Calculated properties

formula & symmetry & system & method & remark & result & experimental value \\
\hline
Pb$_{3}$HgSnS$_{5}$ & I4mm, No. 107 & - & PBEsol & - & mean atomic volume 24.4 Å³ per atom & - \\
GeSiO$_{4}$ & Cmmm, No. 65 & - & GW (G0W0@LDA) & - & calculated band gap 5.48 eV & - \\
NaBiO$_{3}$ & R3c, No. 161 & - & PBEsol & doubtful & hole effective mass m$_{h}$* harmonically averaged over directions 6.596 m0 & - \\
Sc$_{2}$GaAl$_{3}$N$_{6}$ & Cm, No. 8 & - & PBE & - & ΔH$_{f}$ -1.13 eV per atom & - \\
TaS$_{2}$ & - & nanosheet & r2SCAN & without LO-TO splitting & highest phonon wavenumber at q = 0 (without LO–TO splitting) 398 cm^-1 & - \\
Hf$_{2}$Pd & I4/mmm, No. 139 & - & PBEsol & without LO-TO splitting & highest phonon wavenumber at q = 0 (without LO–TO splitting) 175 cm^-1 & - \\
Y3In2Al2GaN8 & Cm & +1.2% uniaxial strain along [100] & PBE0+D3(BJ) & - & calculated minimum direct band gap 3.178 eV & - \\
NaSr$_{2}$SiCl & P4mm, No. 99 & - & PET-MAD-S 1.6 (machine-learned potential) & - & ΔH$_{f}$ -0.88 eV per atom & - \\
TaVCrC & P$\bar{3}$m1, No. 164 & - & PET-OMat-S (machine-learned potential) & - & c$_{11}$ 236.2 GPa; c$_{12}$ 261.1 GPa; c$_{13}$ 126.3 GPa; c$_{33}$ 309.7 GPa; c$_{44}$ 2.82 GPa & - \\
Cs$_{4}$Rb$_{2}$Fe$_{2}$O$_{5}$ & C2/m, No. 12 & - & r2SCAN & - & magnetic moment per atom 0.00 Bohr magnetons per atom & - \\
Ge$_{5}$SiN$_{8}$ & R$\bar{3}$m, No. 166 & - & MACE-MPA-0 (machine-learned potential) & - & Voigt–Reuss–Hill shear modulus 160.3 GPa; Young's modulus (Voigt–Reuss–Hill average) 381.8 GPa; c$_{11}$ 445.8 GPa; c$_{12}$ 94.60 GPa; c$_{13}$ 72.12 GPa; c$_{33}$ 485.9 GPa & - \\
GeSb$_{2}$Te$_{4}$ & I$\bar{4}$m2, No. 119 & - & MACE-MPA-0 (machine-learned potential) & - & mean atomic volume 32.1 Å³ per atom & - \\
Li$_{2}$WO$_{3}$ & C2/c, No. 15 & fixed Li$_{2}$CrO$_{3}$ cell & PBE & - & mean nearest-neighbor separation 1.930 Å; avg. NN distance at the W site (6 neighbors) 2.050 Å & - \\
Ge3N4 & P31c & - & LDA & - & calculated band gap 2.84 eV & - \\
TlBiMo$_{2}$O$_{6}$ & Pmm2, No. 25 & -1.5% equibiaxial strain in (100) & LDA & - & D(E) averaged from about 0.2 eV below to about 0.2 eV above E$_{F}$ 0.306 states/eV per atom & - \\
TiSiO$_{4}$ & Cmmm, No. 65 & [001] axis strained uniaxially by +4.5% & PBEsol & doubtful & total (electronic + ionic) dielectric constant 124.5 & Ti0.5Si0.5O2 (alloy): static permittivity 23 (sol-gel film calcined at 600 C, 0.5 kHz to 13 MHz, approximate) \\
4H-SiC & P63mc & started as P63mc (form 1) & r2SCAN & - & mean atomic volume 10.3 Å³ per atom & SiC (R3m): volume 10.33 Å³/atom (diffraction) \\
AlCu & R$\bar{3}$m, No. 166 & [0001] axis strained uniaxially by +2.4% & PET-OMat-S (machine-learned potential) & - & lowest zone-center optical phonon frequency (negative if imaginary) 139.7 cm^-1 & - \\
Ni4GeSi & P-6m2 & at 2.5 GPa & PBE & - & D(E) averaged from about 0.2 eV below to about 0.2 eV above E$_{F}$ 0.570 states/eV per atom & - \\
D03 Fe$_{3}$Ga & Fm$\bar{3}$m, No. 225 & treated as non-magnetic & vdW-DF-cx & - & D(E) averaged from about 0.4 eV below to about 0.4 eV above E$_{F}$ 2.018 states/eV per atom & - \\
Cd$_{2}$Zn$_{3}$S$_{5}$ & R3m, No. 160 & -2% equibiaxial strain in (11$\bar{2}$0) & mBJ & - & hole effective mass m$_{h}$* harmonically averaged over directions 0.729 m0 & - \\
Sb2SSeTe & R3m & (0001) biaxial strain, ε = -0.75% & GLLB-SC & - & calculated band gap 0.90 eV & - \\
CuIn$_{4}$ & C2/m, No. 12 & P = 3 GPa & PBE & - & mean atomic volume 22.6 Å³ per atom & - \\
FeCoSi$_{4}$ & R$\bar{3}$m, No. 166 & - & PBE & - & mean atomic volume 12.9 Å³ per atom & - \\
YInN$_{2}$ & P4/mmm, No. 123 & - & PET-MAD-S 1.6 (machine-learned potential) & - & mean atomic volume 13.7 Å³ per atom & - \\
Li$_{2}$TaSbO$_{6}$ & R3, No. 146 & P = 6 GPa & vdW-DF-cx & - & calculated minimum direct band gap 3.148 eV & - \\
AlBNP & P$\bar{6}$m2, No. 187 & under +4.5% shear between [1$\bar{1}$00] and [11$\bar{2}$0] & PBE+D3(BJ) & - & mean nearest-neighbor separation 1.814 Å; shortest bond length from Al to its first coordination sphere 1.818 Å; largest Al–ligand distance in the first coordination shell 1.833 Å & - \\
Ga$_{2}$AlPAs$_{2}$ & P3m1, No. 156 & -0.75% equibiaxial strain in (11$\bar{2}$0) & r2SCAN & - & cell parameter a 3.943 Å; length of lattice vector c 9.627 Å; crystal density 4.423 g/cm³; mean nearest-neighbor separation 2.397 Å; shortest bond length from Ga to its first coordination sphere 2.361 Å; largest Ga–ligand distance in the first coordination shell 2.433 Å & - \\
C40 CrSi$_{2}$ & - & [0001] axis strained uniaxially by +1.2% & PBEsol & - & lowest zone-center optical phonon frequency (negative if imaginary) 204.8 cm^-1 & - \\
RuNi3Si8 & Cmmm & - & RPBE & - & mean atomic volume 14.2 Å³ per atom & - \\
La$_{3}$FeAl$_{2}$O$_{9}$ & P4/mmm, No. 123 & - & PBE & - & cell parameter a 3.816 Å; length of lattice vector c 11.52 Å; crystal density 6.637 g/cm³; mean nearest-neighbor separation 2.062 Å & - \\
rocksalt HfC & - & - & PBEsol & - & mean atomic volume 12.2 Å³ per atom & - \\